Simulation summary

1. Cu2 Ge1 S3 Te1 Zn1 (Cm): r²SCAN clamped-ion dielectric permittivity ε(∞) 9.70, ionic permittivity 2.55, real part of the refractive index 3.11, Δn 0.192, sub-gap reflectivity R 0.264, optical polarizability 29.1 Å³ per formula unit
2. O5 Sr2 Zn3 (Immm): HSE06 clamped-ion dielectric permittivity ε(∞) 3.94, real part of the refractive index 1.98, Δn 0.080, sub-gap reflectivity R 0.109, optical polarizability 15.3 Å³ per formula unit
3. Cd1 Mg1 S2 (R3m): r²SCAN clamped-ion dielectric permittivity ε(∞) 4.53, ionic permittivity 2.95, real part of the refractive index 2.13, Δn 0.009, sub-gap reflectivity R 0.130, optical polarizability 12.4 Å³ per formula unit
4. O2 Rb2 Sn1 (P212121): HSE06 clamped-ion dielectric permittivity ε(∞) 3.44, real part of the refractive index 1.85, Δn 0.028, sub-gap reflectivity R 0.090, optical polarizability 13.1 Å³ per formula unit
5. Cu2CdGeSeS3 (Cm): r²SCAN clamped-ion dielectric permittivity ε(∞) 8.83, ionic permittivity 2.77, real part of the refractive index 2.97, Δn 0.147, sub-gap reflectivity R 0.246, optical polarizability 28.4 Å³ per formula unit
6. LiMgVO4 (Cmcm): HSE06 clamped-ion dielectric permittivity ε(∞) 3.31, real part of the refractive index 1.82, Δn 0.025, sub-gap reflectivity R 0.084, optical polarizability 7.78 Å³ per formula unit
7. Al1 Ga1 O4 Zn1 (Imma): r²SCAN clamped-ion dielectric permittivity ε(∞) 3.53, ionic permittivity 6.06, real part of the refractive index 1.88, Δn 0.033, sub-gap reflectivity R 0.093, optical polarizability 7.54 Å³ per formula unit
8. Cu(NO3)2 (copper(II) nitrate) (Pmn21): HSE06 clamped-ion dielectric permittivity ε(∞) 2.52, real part of the refractive index 1.59, Δn 0.114, sub-gap reflectivity R 0.052, optical polarizability 9.49 Å³ per formula unit; vs measured: Cu(NO3)2 (phase not stated): refractive index = 1.719 (at 589 nm, middle principal value)
9. NdGaO3 (neodymium gallate) (Pnma): r²SCAN clamped-ion dielectric permittivity ε(∞) 4.46, ionic permittivity 15.8, real part of the refractive index 2.11, Δn 0.039, sub-gap reflectivity R 0.128, optical polarizability 7.40 Å³ per formula unit; vs measured: electronic permittivity = 4.3 (along a, 295 K, infrared generalized ellipsometry)
10. As1 Bi1 Se3 (P21/m): r2SCAN and r2SCAN+rVV10 (remark: has imaginary modes) clamped-ion dielectric permittivity ε(∞) 17.8, real part of the refractive index 4.22, Δn 1.478, sub-gap reflectivity R 0.381, optical polarizability 27.1 Å³ per formula unit, largest ωLO among the polar modes 252 1/cm
11. BaPt(AsO4)2 (C2/m): HSE06 clamped-ion dielectric permittivity ε(∞) 3.56, real part of the refractive index 1.89, Δn 0.093, sub-gap reflectivity R 0.094, optical polarizability 19.1 Å³ per formula unit
12. K2NiF4-type calcium orthogermanate: r²SCAN clamped-ion dielectric permittivity ε(∞) 3.68, ionic permittivity 17.2, real part of the refractive index 1.92, Δn 0.019, sub-gap reflectivity R 0.099, optical polarizability 9.16 Å³ per formula unit